Calculated properties

In the lab, Lu3Ni6Si2 (Im-3m) shows a = 8.659 Å. We ran DFT (PBE) on Lu$_{3}$Ni$_{6}$Si$_{2}$ [#229] and found that its a is 8.653 Å.
When RuNiAl$_{2}$ [#123] (biaxially strained by +1% in the (001) plane) is calculated with DFT (PBEsol), the a is 3.003 Å, the unit cell dimension c is 5.630 Å, the density is 6.991 g/cc, the average nearest-neighbor distance ⟨d$_{NN}$⟩ is 2.547 Å, the minimum first-shell coordination distance d$_{min}$ of Ru is 2.546 Å and the longest center-to-vertex distance in the Ru coordination polyhedron is 3.003 Å.
We ran DFT (PBE) on MgCd3S4 [Amm2] (-4.5% uniaxial strain along [001]) and found that its a is 4.226 Å, its b-axis length is 8.443 Å, its unit cell dimension c is 11.18 Å, its density is 4.079 g/cc, its average nearest-neighbor distance ⟨d$_{NN}$⟩ is 2.509 Å and its minimum first-shell coordination distance d$_{min}$ of Mg is 2.472 Å.
Experiment gives HfSiO4 (hafnon (zircon type), I41/amd) at ambient pressure a density of 6.97 g/cm³. When HfSiO$_{4}$ [#65] (P = 3 GPa) is calculated with DFT (PBEsol), the a is 6.307 Å, the b-axis length is 6.472 Å, the unit cell dimension c is 2.936 Å, the density is 7.499 g/cc, the average nearest-neighbor distance ⟨d$_{NN}$⟩ is 1.841 Å and the minimum first-shell coordination distance d$_{min}$ of Si is 1.760 Å.